First-principles data

| Formula | Space group | Case | Method | Remark | Result | experimental value |
|---|---|---|---|---|---|---|
| InP | P4/mmm | - | PBEsol+D3(BJ) | - | V/N 20.1 Å3/atom | InP (F-43m): volume = 25.27 Å³/atom (diffraction) |
| TiVW2N2 | C2221, no. 20 | - | PBEsol | - | density of states within about 0.4 eV of the Fermi energy 0.441 states/eV per atom | - |
| ScZn2Te3F | P-6m2, no. 187 | - | PBEsol | - | cell length a 3.930 Å; c 10.79 Å; D_calc 6.640 g/cm^3; average nearest-neighbour interatomic distance 2.642 Å | - |
| InGaAl2N4 | P-42m, no. 111 | - | PBE | without LO-TO splitting | ω_max(Γ) 653 1/cm | - |
| WMoSe4 | P-6m2, no. 187 | +3.6% biaxial strain in the (0001) plane | r2SCAN+rVV10 | - | E_strain 36.93 meV/atom; mean in-plane normal stress in the tension-positive convention 7.512 GPa | - |
| SrSnS3 | Amm2, no. 38 | at 4.5 GPa | revPBE | - | density of states within about 0.2 eV of the Fermi energy 0.220 states/eV per atom | - |
| vanadium(IV) selenide | - | ultrathin sheet, on the lattice of VS2 | PBE | - | lowest zone-center optical phonon frequency (negative if imaginary) 141.3 1/cm | - |
| FePt2Co | P4/mmm, no. 123 | - | PBEsol | - | D_calc 15.92 g/cm^3; average nearest-neighbour interatomic distance 2.642 Å; cell length a 3.774 Å; c 3.699 Å; average of the 12 shortest interatomic distances from the Co site 2.651 Å | - |
| Pb2BiTaS6 | C2/m, no. 12 | - | RPBE | - | formation enthalpy -0.61 eV/atom | - |
| Pb2HfTiO6 | P4/mmm, no. 123 | at 10 GPa | PBE | - | calculated min. direct gap 1.616 eV | - |
| orthorhombic tridymite (silicon dioxide) | C2221, no. 20 | +4.5% uniaxial strain along [010] | revPBE+D3(BJ) | - | electron effective mass 0.89 m₀ | SiO2 (amorphous): electron mass = 0.5 m_e (film, tunnelling effective mass, thermally grown thin oxide, Fowler-Nordheim tunnelling) |
| sodium tetrachlorobismuthate | - | ultrathin sheet, +1% biaxial strain in its plane | LDA | - | ionization potential (IP) 7.71 eV | - |
| InGaSe2 | P-6m2 | - | PBE+D3 | - | formation enthalpy -0.56 eV/atom | - |
| W2Si3C5 | I-4m2, no. 119 | -3% biaxial strain in the (001) plane, other dimensions held | r2SCAN+rVV10 | doubtful: the average over energy may be far from the value at the Fermi level itself, and can even change the other way | density of states within about 0.2 eV of the Fermi energy 0.326 states/eV per atom | - |
| BAlN2 | P-4m2, no. 115 | - | rSCAN | - | calculated bandgap energy 3.64 eV | - |
| Ru4SnSi3 | R3, no. 146 | - | r2SCAN | - | formation enthalpy -0.41 eV/atom | - |
| B2 cobalt monoaluminide | - | - | PBEsol | - | D_calc 6.294 g/cm^3; average nearest-neighbour interatomic distance 2.451 Å; cell length a 2.830 Å; average of the 8 shortest interatomic distances from the Co site 2.451 Å | density = 6.14 g/cm³ (B2, from lattice parameters), a = 2.86 Å |
| LaCo3B4O12 | C2 | - | PBE+U | - | cell length a 7.589 Å; unit cell dimension b 9.815 Å; c 5.988 Å; conventional unit-cell parameter β 111.9 ° | - |
| monoclinic silver monoxide | - | +1.6% biaxial strain in the (001) plane | PBE | - | V/N 14.6 Å3/atom | unstrained AgO (P21/c): volume = 13.33 Å³/atom (diffraction) |
| Cd2SeTe | P3m1, no. 156 | +0.8% biaxial strain in the (0001) plane | PET-OMat-S (machine-learned potential) | - | lowest zone-center optical phonon frequency (negative if imaginary) 33.00 1/cm | - |
| hexagonal diamond (carbon) | - | at 2 GPa | LDA (VWN) | - | electron effective mass 0.38 m₀ | C (diamond, Fd-3m) at ambient pressure: electron mass = 0.386 m_e (single crystal, conductivity, time-resolved cyclotron resonance) |
| chlorargyrite (silver(I) chloride) | - | +1.5% uniaxial strain along [001] | r2SCAN | - | V/N 21.4 Å3/atom | unstrained AgCl (Fm-3m): volume = 21.33 Å³/atom (diffraction) |
| Mg3Y2As4 | P-43m, no. 215 | +0.75% biaxial strain in the (001) plane | mBJ | - | electron effective mass 0.51 m₀ | - |
| HfZrTi2Si8 | Cm, no. 8 | +1% biaxial strain in the (001) plane, other dimensions held | PET-OMAD-S (machine-learned potential) | - | E_strain 3.159 meV/atom; mean in-plane normal stress in the tension-positive convention 3.315 GPa | - |